Computed values

At the PBE level, VFe2Sn (#139) (+1% biaxial strain in the (100) plane) shows a c lattice constant of 5.918 Å, a theoretical density of 8.453 g/cm³, a mean nearest-neighbor separation of 2.600 Å, a minimum first-shell coordination distance d_min of V of 2.597 Å, a longest V bond length in the first coordination shell of 3.056 Å and a perpendicular strain ε⊥ along the (100) normal of -0.776 %. According to LDA, Hf2BO (R-3m) has a density of electronic states g(E) within roughly 0.2 eV on either side of the Fermi level of 0.297 states/eV per atom and an average Fermi velocity of 6.695 10⁵ m/s. According to r2SCAN, Zn2SeTe (P3m1) has a hole effective mass (harmonic mean over directions) of 0.275 m_e. At the PBE level, B2 FeAl (-1% uniaxial strain along [001]) shows a calculated E_gap of 0.00 eV. Experiment gives unstrained FeAl (Pm-3m) a band gap of 0 eV (metallic, no gap).